Computed values

We ran rVV10 on WPt3S8 in C2/m and found that its volume per atom is 19.4 Å^3/atom.
When ZrVMoN3 in No. 107 is calculated with MACE-MPA-0 (machine-learned potential), the volume per atom is 10.8 Å^3/atom.
We ran DFT (PBEsol) on NpSbTe in No. 129 and found that its volume per atom is 26.5 Å^3/atom.
We ran r2SCAN meta-GGA on Ca2Co2CuO5 in No. 38 and found that its a-axis lattice constant is 3.204 angstrom, its cell length b is 3.824 angstrom, its lattice constant c is 19.22 angstrom, its density is 4.817 g/cc and its mean distance to the closest neighbouring atom is 2.014 angstrom.
We ran HSEsol on BaAg2AlSe4 in No. 23 and found that its theoretical Eg is 0.00 eV.
When Föppl-structure lithium peroxide ((10-10) biaxial strain, ε = -3%) is calculated with GW (G0W0@HSE06), the theoretical Eg is 6.93 eV. When unstrained LiO (P63/mmc) is measured, the optical gap is 3.0 eV (powder, 295 K, UV/Vis diffuse reflectance).
We ran MACE-MPA-0 (machine-learned potential) on Ta2Mn3Au in P63/mmc (remark: without LO-TO splitting) and found that its highest phonon wavenumber at q = 0 (without LO–TO splitting) is 268 cm-1.
When AgCuAl2S4 in No. 121 (P = 15 GPa) is calculated with PET-MAD-S 1.6 (machine-learned potential), the volume per atom is 17.1 Å^3/atom.